| Crystal | Symmetry | System | Theory | Remark | Result | measured |
|---|---|---|---|---|---|---|
| MgCd2O3 | No. 9 | (0 1 0) surface, 15.6-Å-thick slab | DFT (LDA) | doubtful: it includes the strain energy of another functional's geometry | E_surf 1.2 J/m² | - |
| CaYPt2 | No. 225 | (1 1 0) surface, 12.1-Å-thick slab | hybrid DFT (HSE06) | - | vacuum work function 3.0 eV | - |
| CrIr5 | P4/mmm | Ru substituting for Ir (site 2 of 3), 1 in 45 | hybrid DFT (HSE06) | - | density of states within about 0.4 eV of the Fermi energy 0.683 states/eV per atom | - |
| V4InC2As | No. 187 | vanadium-site Cr (site 2 of 2), substitution level 1/16 | DFT (LDA) | - | density of states within about 0.4 eV of the Fermi energy 0.669 states/eV per atom | - |
| PdPtAs4 | No. 14 | - | PET-OMAD-S (machine-learned potential) | - | formation energy -0.4 eV per atom | - |
| Ag4CuIn3 | No. 156 | neutral Cu monovacancy, supercell of 32 atoms | DFT (r2SCAN) | doubtful: the cells may differ in a second way, such as a distortion that only some of them made, so their differences needn't come from the stated change | maximum atomic displacement in the host lattice 0.412 Å | - |
| Ni5InTe | No. 123 | neutral antisite Ni on the Te sublattice, 28-atom cell, chemical potentials of the pure elements | r2SCAN+rVV10 | - | formation energy E_f 2.0 eV | - |
| SrHN | No. 107 | (1 1 0) surface, 15.9-Å-thick slab | DFT (PBEsol) | - | calculated band gap 1.1 eV | - |
| Al7P2As5 | No. 44 | - | hybrid DFT (HSE06) | - | calculated widest band gap in the vicinity of the Fermi level 1.969 eV; calculated HOMO-LUMO gap 1.969 eV | - |
| MgCu3Zn2 | No. 194 | (10-10) surface, 10.8-Å-thick slab | WC | - | density of states within about 0.2 eV of the Fermi energy 0.354 states/eV per atom | - |
| YZnRhGe2 | No. 119 | neutral Rh monovacancy, supercell of 25 atoms | r2SCAN+D3(BJ)-ATM | - | density of states within about 0.4 eV of the Fermi energy 0.352 states/eV per atom | - |
| YAuBi2 | No. 123 | Bi-site Pb, substitution level 1/16 | DFT (r2SCAN) | doubtful: the cells may differ in a second way, such as a distortion that only some of them made, so their differences needn't come from the stated change | lattice parameter a 4.915 Å; lattice parameter c 4.288 Å; mean dopant–neighbour distance over the 12 closest atoms 3.353 Å; per-atom volume change ΔV/V_0 0.646 % | - |
| KCdCO3F | No. 188 | neutral O monovacancy, supercell of 42 atoms | DFT (r2SCAN) | - | average displacement of first-nearest-neighbor atoms away from the defect site -0.234 Å; maximum atomic displacement in the host lattice 0.676 Å | - |
| YSc4AlN6 | No. 10 | neutral Sc monovacancy (site 2 of 2), 24-atom cell, chemical potentials of the pure elements | DFT (PBEsol) | - | formation energy E_f 9.0 eV | - |
| AlB2-type TaB2 | P6/mmm | (11-20) surface, 4.6 Å film | DFT (PBEsol) | - | vacuum work function 5.2 eV | TaB2 (P6/mmm): work function = 4.09 eV (298 K) |
| TiCo2Ni | P4/mmm | - | DFT (PBEsol) | - | density of states within about 0.4 eV of the Fermi energy 0.993 states/eV per atom; spin polarization near the Fermi level -42.17 %; largest local spin magnetic moment μ_spin 0.887 Bohr magnetons | - |
| CuAlF6 | No. 148 | neutral Al monovacancy, supercell of 32 atoms | r2SCAN+D3(BJ) | - | cell spin magnetic moment 5 Bohr magnetons; largest local spin magnetic moment μ_spin 1.207 Bohr magnetons | - |
| In4AlAs4Sb | No. 119 | Al-site Ga, substitution level 1/5 | DFT (r2SCAN) | - | substitution energy 0.4 eV | - |
| TiCuGeSi | P4/nmm | (100) surface, 5.4 Å film | hybrid DFT (HSE06) | - | calculated band gap 0.0 eV | - |
| Sc2PdCu | Fm-3m | neutral Pd-on-Sc antisite, 32-atom cell, from the pure elements | hybrid DFT (HSE06) | doubtful: it includes the strain energy of another functional's geometry | formation energy E_f 0.1 eV | - |
| Rb2PdCl3I | No. 38 | neutral Cl monovacancy (site 1 of 2), 28-atom cell, chemical potentials of the pure elements | hybrid DFT (HSE06) | doubtful: it includes the strain energy of another functional's geometry | formation energy E_f 2.2 eV | - |
| rock-salt InN | Fm-3m | - | DFT (PBEsol) | - | density of states within about 0.4 eV of the Fermi energy 0.181 states/eV per atom | - |
| Ag2GeSeTe2 | Cm | - | r2SCAN+D3(BJ) | - | calculated HOMO-LUMO gap 0.199 eV | - |
| ZnAl3 | P4/mmm | (110) surface, 10.0 Å film | LDA (VWN) | - | calculated band gap 0.0 eV | - |
| GeSi13 | No. 8 | - | PET-OMat-S (machine-learned potential) | - | G_VRH 59.36 GPa; aggregate Young's modulus Y (VRH) 144.4 GPa; Voigt-Reuss-Hill Poisson ratio ν_VRH 0.217; empirical-model Hv 8.964 GPa | - |
| La2AgCu4Ge3 | No. 115 | Ge-site Zn (4-fold site), substitution level 1/12 | DFT (PBEsol) | - | density of states within about 0.4 eV of the Fermi energy 0.430 states/eV per atom | - |
| wurtz-stannite Ag2CdSiS4 | - | Ag-site Nb, substitution level 1/8 | hybrid DFT (HSE06) | - | calculated widest band gap in the vicinity of the Fermi level 0.768 eV; calculated HOMO-LUMO gap 0.213 eV; cell spin magnetic moment 3.999 Bohr magnetons; largest local spin magnetic moment μ_spin 2.180 Bohr magnetons | undoped Ag2CdSiS4 (Pmn21): band gap = 2.56 eV (powder, diffuse reflectance) |
| HfNb3C2N2 | Cm | neutral C-on-N antisite (next to 2 Hf and 4 Nb), 32-atom cell | DFT (PBEsol) | - | density of states within about 0.4 eV of the Fermi energy 0.358 states/eV per atom | - |
| Hf2TiSe2Te4 | - | 2D sheet | DFT (r2SCAN) | - | vacuum work function 5.1 eV | - |
| Mg3Hg2ZnTe6 | No. 156 | - | DFT (r2SCAN) | - | calculated widest band gap in the vicinity of the Fermi level 0.607 eV; calculated HOMO-LUMO gap 0.607 eV | - |
| Mg3Y4Bi | No. 166 | (10-10) surface, 7.7-Å-thick slab | DFT (PBEsol) | - | vacuum work function 3.3 eV | - |
| MgGe2I6 | No. 12 | - | vdW-DF2 | doubtful: it includes the strain energy of another functional's geometry | formation energy -1.0 eV per atom | - |